Simulation summary

orthorhombic S3Sb2 [Pnma, no. 62] | MACE-MPA-0 (machine-learned potential) (remark: doubtful: it includes the strain energy of another functional's geometry) | E_f: -0.24 eV/atom; vs observed: formation enthalpy -36 kcal/mol (298 K)
IrMoO5 [Amm2], (010) surface, 5.9 Å film | PBE | N(E) within ~0.2 eV of EF: 0.412 states/eV per atom
rocksalt CdSe | LDA | mean atomic volume: 21.5 Å³ per atom; vs observed: CdSe (P63mc): volume 28.05 Å³/atom (diffraction)
monoclinic S2Se4Sn3 [Cm, no. 8], nanosheet, 1L | r2SCAN (remark: doubtful: it includes the strain energy of another functional's geometry) | E_f: -0.44 eV/atom
trigonal Al2C2Ti3V [P3m1, no. 156], C-site N (next to 3 Ti and 3 V), 12.5% N substitution | SCAN | N(E) within ~0.4 eV of EF: 0.426 states/eV per atom
rocksalt SSn [Fm-3m, no. 225] | r2SCAN | bulk modulus: 60 GPa; vs observed: SSn (Pnma): bulk modulus 36.6 GPa (synchrotron powder XRD under pressure)
SnPtS2Se2 [C2/m], sheet, 1 layer | PBE+D3(BJ) | ionization potential (IP): 5.44 eV
cubic CaH3Li [Pm-3m, no. 221] | LDA (remark: doubtful) | relative permittivity εr (electronic contribution, averaged over directions): 5.712 | long-wavelength refractive index n∞ averaged over polarisation directions: 2.390
tetragonal SSe [P4/mmm, no. 123], (001) facet, slab thickness = 8.2 Å | PW91 (remark: doubtful: it includes the strain energy of another functional's geometry) | surface energy per unit area: 0.04 J/m²
vacancy-ordered double perovskite Cs2SnCl6 [Fm-3m], In substituting for Sn, 1 in 4 | PBE | cell length a: 10.70 Å | mean dopant-site bond length (CN = 6): 2.545 Å | atomic volume change ΔΩ/Ω0: -0.318 %
monoclinic ordered WSe0.5Te1.5 [Pm, no. 6] | PBE+D3(BJ) | E_f: -0.18 eV/atom
trigonal HfN3TiV [P3m1, no. 156] | optB88-vdW | N(E) within ~0.4 eV of EF: 0.533 states/eV per atom
monoclinic Al2CoNi [P21, no. 4] | MEAM (force field) | mean atomic volume: 12.5 Å³ per atom
orthorhombic ordered In0.5Ga0.5P0.25As0.75 [Pmm2, no. 25] | PET-OMat-S (machine-learned potential) | mean atomic volume: 25.9 Å³ per atom
Si4C3Ge [Pm], Ga substituting for Si (next to 4 C), 1 in 16 | r2SCAN | substitutional energy: -0.87 eV
triclinic FO9Sc2Si2Y2 [P1, no. 1], small pair separation | r2SCAN (remark: doubtful: it includes the strain energy of another functional's geometry) | defect–defect interaction energy (negative if attractive): -1.836 eV